DFT results

We ran GGA-PBEsol on NbCo3Al2 (P4/mmm, no. 123) and found that its lowest optical phonon at the zone centre (negative if imaginary) is 136.3 cm⁻¹. We ran HSE06+D3 on C28F14S2 (P-1, no. 2) and found that its volume is 12.6 Å³ per atom. When InYAl2N4 (P3m1, no. 156) is calculated with DFT-LDA, the hole mass (harmonic mean over directions) is 0.488 m_e. We ran GGA-PBEsol on Cu2SnTe3 (Cmc21) (+1% biaxial strain in the (001) plane) and found that its density of states within about 0.4 eV of the Fermi level is 0.346 states/eV per atom, its energy relative to the unstrained cell is 1.404 meV/atom and its mean in-plane stress, positive in tension is 0.912 GPa. We ran DFT-LDA on HfVRuNi (P4mm, no. 99) (at the lattice parameters of HfTiRuNi) and found that its magnetic moment is 0.00 μB per atom. When HfCrAl6 (P4/mmm, no. 123) (120-degree spiral spin configuration) is calculated with r²SCAN (remark: doubtful), the energy relative to the parallel start is 160.2 meV per Cr atom. When beta-PbO (Pbcm) (-1% uniaxial strain along [010]) is calculated with AK13, the onset of strong absorption (10 per μm) is 3.509 eV, the reflectance at 589 nm is 18.16 %, the refractive index at 589 nm is 2.485, the extinction coefficient at 589 nm is 0.000, the refractive index at 193 nm is 2.054 and the extinction coefficient at 193 nm is 1.415. Experiment gives unstrained PbO (massicot, Pbcm) a refractive index of 2.61 (at 589 nm). We ran GGA-PBEsol on NiAg4Al5 (P3m1, no. 156) ((0001)-plane biaxial strain: -1%) and found that its density of states within about 0.2 eV of the Fermi level is 0.371 states/eV per atom, its energy relative to the unstrained cell is 1.591 meV/atom and its mean in-plane stress, positive in tension is -1.616 GPa. We ran GGA-PBEsol on Sr3RuFe2O9 (P4/mmm, no. 123) and found that its lattice constant a is 3.810 Å, its lattice constant c is 11.70 Å, its density is 6.057 g/cm³ and its mean distance to the nearest neighbour is 2.060 Å. We ran RPA@r2SCAN on NbVNi6 (P-6m2, no. 187) (remark: doubtful: it includes the strain energy of another functional's geometry) and found that its formation energy is -0.21 eV per atom. We ran WC on MgCoGa (P4/nmm, no. 129) and found that its density of states within about 0.2 eV of the Fermi level is 0.395 states/eV per atom. When ScTiNi4Al2 (P-6m2, no. 187) is calculated with r²SCAN, the density is 5.772 g/cm³, the mean distance to the nearest neighbour is 2.462 Å, the lattice constant a is 4.027 Å, the lattice constant c is 7.814 Å and the mean distance from the Ti site to its 8 nearest neighbours is 2.600 Å. When BaCF (C2/m) (+3% shear strain between [100] and [010]) is calculated with r2SCANh, the calculated band gap is 4.34 eV. We ran PET-OMAD-S (machine-learned potential) on Nb2V3Mo (R-3m) (-2% biaxial strain in the (0001) plane) and found that its volume is 14.9 Å³ per atom. We ran SCAN+rVV10 on PbCd2ZnSe4 (Cm, no. 8) ((010)-plane biaxial strain: -0.8%) and found that its calculated smallest direct gap is 1.395 eV. When AuAsSe (P21/m) (at 3 GPa) is calculated with r²SCAN (remark: doubtful), the density of states within about 0.2 eV of the Fermi level is 0.372 states/eV per atom. We ran TM on FeB-type TiSi (Pnma, no. 62) (sheared by +6.75% between the [001] and [010] axes) and found that its density of states within about 0.2 eV of the Fermi level is 0.309 states/eV per atom. When Ti4W5 (P-3m1, no. 164) ((10-10)-plane biaxial strain: -2%) is calculated with HSE03, the calculated band gap is 0.00 eV. We ran PET-MAD-S 1.6+D3(BJ) (machine-learned potential) on Li3AuCl4 (R3m, no. 160) and found that its formation energy is -1.58 eV per atom. We ran GGA-PBEsol on a two-dimensional crystal of AmOBr (remark: without LO-TO splitting) and found that its highest zone-center phonon is 468 cm⁻¹. When CaPS3 (R-3, no. 148) (under uniaxial strain of +4.5% in the [1-100] direction, other dimensions fixed) is calculated with HSE06+D3, the calculated band gap is 3.81 eV. When CoAgPtNiAl4 (Pmmm, no. 47) is calculated with HSE12s (remark: doubtful: it relaxed to a cell whose proportions differ from the given one's by over 8%), the magnetic moment is 0.24 μB per atom. We ran PET-OMat-S (machine-learned potential) on Si2CAs4 (Aea2) and found that its bulk modulus is 24 GPa. We ran PET-OMAD-S (machine-learned potential) on In4Al2P3As3 (P3m1, no. 156) and found that its volume is 25.0 Å³ per atom. We ran HSE on FeNi5As (P4/mmm, no. 123) (pressurized to 5 GPa) and found that its calculated band gap is 0.00 eV. We ran r²SCAN on K2SeCl4I2 (I4/mmm, no. 139) and found that its electron effective mass is 0.40 electron masses. When Sb2PTe3 (Cm) (+1% uniaxial strain along [001]) is calculated with r2SCAN+D3(BJ) (remark: doubtful: the cells may differ in a second way, such as a distortion that only some of them made, so their differences needn't come from the stated change), the energy relative to the unstrained cell is -1.142 meV/atom and the uniaxial stress, positive in tension is 0.444 GPa. When tetradymite-type Sb2SeTe2 (R-3m) (-3% biaxial strain in the (11-20) plane) is calculated with PET-OMAD-S+D3(BJ) (machine-learned potential), the energy relative to the unstrained cell is 13.15 meV/atom and the mean in-plane stress, positive in tension is -2.732 GPa. We ran GGA-PBEsol on NbMnGaC (P-6m2, no. 187) and found that its volume is 12.4 Å³ per atom. We ran r²SCAN on Gd3TiO (P-4m2, no. 115) (at the lattice parameters of Gd3ZrO) (remark: doubtful) and found that its bulk modulus is 62 GPa. We ran AM05 on HfSiO4 (I41/amd) and found that its volume is 10.7 Å³ per atom. Experiment gives it a volume of 10.73 Å³/atom (diffraction). We ran HISS on Ta2CrRu (P4/mmm, no. 123) and found that its volume is 15.0 Å³ per atom.